Calculated properties

Within r2SCAN, AlB2-type tantalum diboride is found to have an elastic constant C13 of 213.4 GPa, an elastic constant C33 of 458.5 GPa, an elastic constant C44 of 226.6 GPa, an orientationally averaged unscreened plasma frequency of 9.265 eV, an unscreened plasma energy in the basal plane of 9.152 eV and a bare c-axis plasma frequency ω_p,c of 9.486 eV.
rock-salt NbC (Fm-3m) was studied in LDA, where its atomic volume equals 10.9 Å3/atom. In the lab, it shows a volume of 11.16 Å³/atom (diffraction).
sodium chloride (NaCl) (at 8 GPa) was studied in PBE, where its electron band mass equals 0.38 m0.
Heusler ScNi2Sn (Fm-3m) was studied in PBEsol, where its heat of formation equals -0.59 eV atom⁻¹.
Within PBE, A15 Mo3Ge (Pm-3n) (on the lattice of Mo3Si) (remark: doubtful) is found to have a D(E) averaged from about 0.2 eV below to about 0.2 eV above E_F of 0.420 states/eV per atom.
Within r2SCAN, NaCl-type lanthanum monosulfide (-0.8% biaxial strain in the (001) plane) is found to have a product of resistivity and electron mean free path in the ab plane of 11.06 10⁻¹⁶ Ω m², a ρλ along the c-axis of 11.37 10⁻¹⁶ Ω m², an energy relative to the unstrained structure of 2.312 meV atom⁻¹ and a mean in-plane stress σ_∥ (positive = tensile) of -1.866 GPa.
layered LiCoO2 (R-3m) (+0.75% biaxial strain in the (0001) plane) was studied in PBEsol, where its computed energy band gap equals 0.94 eV.
L12 ScAl3 (Pm-3m) was studied in optB88-vdW, where its D(E) averaged from about 0.2 eV below to about 0.2 eV above E_F equals 0.320 states/eV per atom.